DFT results

At the SevenNet-0+D3(BJ) (machine-learned potential) level, KAlGeO4 (I-4) (remark: without LO-TO splitting) shows a highest Γ-point phonon frequency of 885 cm^-1.

At the DFT-PBEsol level, moganite (SiO2) (C2/c) ((100) plane strained biaxially by +1.5%) (remark: without LO-TO splitting) shows a highest Γ-point phonon frequency of 1174 cm^-1. As measured, unstrained SiO2 (P42/mnm) has a highest zone-centre phonon of 966.2 cm⁻¹ (Raman).

At the SevenNet-l3i5 (machine-learned potential) level, Lu3AlC (Pm-3m) (on the lattice of Y3AlC) (remark: without LO-TO splitting) shows a highest Γ-point phonon frequency of 336 cm^-1.

At the DFT-r2SCAN level, the Zr-Al compound ZrAl2 (P6/mmm) (-1.5% axial strain in the [1-100] direction) (remark: without LO-TO splitting) shows a highest Γ-point phonon frequency of 428 cm^-1.

According to vdW-DF-cx, Sc2SbBi (P63/mmc) (at p = 1.5 GPa) (remark: without LO-TO splitting) has a highest Γ-point phonon frequency of 253 cm^-1.

According to DFT-PBEsol, In2GeTe (I-42d) ((001) plane strained biaxially by +0.8%) (remark: without LO-TO splitting) has a highest Γ-point phonon frequency of 235 cm^-1.

At the DFT-r2SCAN level, CdHe2HfF6 (Fm-3m) (using the CdHe2TiF6 cell parameters) (remark: without LO-TO splitting) shows a highest Γ-point phonon frequency of 749 cm^-1.

According to DFT-r2SCAN, the Ta-Sn compound Ta5Sn (Cmmm) (remark: without LO-TO splitting) has a highest Γ-point phonon frequency of 211 cm^-1.

According to DFT-r2SCAN, InSb-IV (Cmcm) (+2.4% axial strain along [100] at fixed cross-section) (remark: without LO-TO splitting) has a highest Γ-point phonon frequency of 163 cm^-1. When unstrained InSb (zincblende, F-43m) is measured, the highest zone-centre phonon is 179.6 cm⁻¹ (300 K, polarized micro-Raman).

At the DFT-PBEsol level, lanthanum platinum copper germanide (La2PtCuGe2) (P-6m2) (remark: without LO-TO splitting) shows a highest Γ-point phonon frequency of 231 cm^-1.

According to GFN1-xTB (tight binding), TiO (P-62m) (-0.8% biaxial strain in the (10-10) plane) (remark: without LO-TO splitting) has a highest Γ-point phonon frequency of 483 cm^-1.

According to SOGGA, ZnHgSTe (Pmm2) (remark: without LO-TO splitting) has a highest Γ-point phonon frequency of 277 cm^-1.

At the DFT-PBEsol level, In2NP (R3m) (remark: without LO-TO splitting) shows a highest Γ-point phonon frequency of 524 cm^-1.

According to DFT-r2SCAN, Cu2HgGeSe2Te2 (Fmm2) ((010) plane strained biaxially by -0.8%) (remark: without LO-TO splitting) has a highest Γ-point phonon frequency of 246 cm^-1.

According to DFT-PBEsol, the Sc-Pt-Pb compound ScPt2Pb (Fm-3m) (remark: without LO-TO splitting) has a highest Γ-point phonon frequency of 176 cm^-1.

At the optPBE-vdW level, the Hf-Co-Cu compound HfCo2Cu (P4/mmm) (using the HfRh2Cu cell parameters) (remark: without LO-TO splitting) shows a highest Γ-point phonon frequency of 189 cm^-1.